Computed values

PET-OMAD-S (machine-learned potential) gives Cu4SnSb (space group #166) a cell volume per atom of 16 A^3/atom.

DFT-PBEsol gives ordered In0.2Al0.8N (space group #166) (under biaxial strain of +0.8% in the (0001) plane) a cell volume per atom of 9 A^3/atom.

DFT (LDA) predicts that SnGeSi4 (space group #156) has a cell volume per atom of 22 A^3/atom.

SevenNet-0 (machine-learned potential) gives A15-type V3Ge (+2.4% [110] uniaxial strain) a cell volume per atom of 14 A^3/atom. When unstrained V3Ge (Pm-3n) is measured, the volume is 13.65 Å³/atom (diffraction).

DFT (LDA) predicts that KIn2Br3 (space group #71) has a cell volume per atom of 33 A^3/atom.

DFT-PBEsol predicts that HfMoSn2S8 (space group C2/m) (at 0.5 GPa) has a cell volume per atom of 22 A^3/atom.

rVV10 predicts that TiSnPtSe6 (space group #156) (under biaxial strain of +2.4% in the (0001) plane) has a cell volume per atom of 24 A^3/atom.

EAM (force field) predicts that NiAuCu2 (space group #160) has a cell volume per atom of 13 A^3/atom.

hybrid DFT (HSE06) predicts that SrZrO3 (space group #194) has a cell volume per atom of 15 A^3/atom. In the lab, SrZrO3 (Pnma) shows a volume of 13.79 Å³/atom (diffraction).

HSE03 predicts that Sr3InO (space group #221) (under biaxial strain of +1% in the (001) plane) has a cell volume per atom of 29 A^3/atom.

sX-LDA predicts that RuSn (space group #221) has a cell volume per atom of 16 A^3/atom.

MACE-MPA-0 (machine-learned potential) gives La5YAu4Ag2 (space group #107) a cell volume per atom of 27 A^3/atom.

DFT (r2SCAN) gives AgCuZnSiTe4 (space group #82) a cell volume per atom of 28 A^3/atom.

OFR2 gives MgSn5 (space group #189) (+2.25% [0001] uniaxial strain) a cell volume per atom of 26 A^3/atom.

DFT (r2SCAN) predicts that SrCa4O5 (space group C2/m) (+0.8% biaxial strain in the (001) plane) has a cell volume per atom of 15 A^3/atom.

r2SCAN+SOC gives Ti2TaV3C4 (space group #5) a cell volume per atom of 12 A^3/atom.

DFT (r2SCAN) predicts that MgZn5O6 (space group P-3m1) (at 3 GPa) has a cell volume per atom of 9 A^3/atom.

optB86b-vdW predicts that SnPbGe2Te6 (space group P312) has a cell volume per atom of 32 A^3/atom.

PBEsol+D3(BJ) gives zinc-blende CdTe (space group F-43m) (+3% uniaxial strain along [110]) a cell volume per atom of 33 A^3/atom. When unstrained CdTe (F-43m) is measured, the volume is 34.01 Å³/atom (diffraction).

DFT-PBEsol predicts that VMo (space group Pm-3m) (1 + 1 superlattice) has a cell volume per atom of 14 A^3/atom.

r2SCAN+rVV10 predicts that orthorhombic tridymite (SiO2) (space group #20) (under biaxial strain of +1% in the (001) plane) has a cell volume per atom of 15 A^3/atom. Experiment gives unstrained SiO2 (C2221) a volume of 15.08 Å³/atom (diffraction).

DFT-PBEsol predicts that CdZn4S2Te3 (space group #160) (under biaxial strain of +1.6% in the (10-10) plane) has a cell volume per atom of 26 A^3/atom.

r2SCAN+rVV10 gives ordered Sn0.25Ge0.75Te (space group #156) a cell volume per atom of 32 A^3/atom.

hybrid DFT (HSE06) predicts that Ti4RhPd (space group #123) (under biaxial strain of -3% in the (001) plane) has a cell volume per atom of 15 A^3/atom.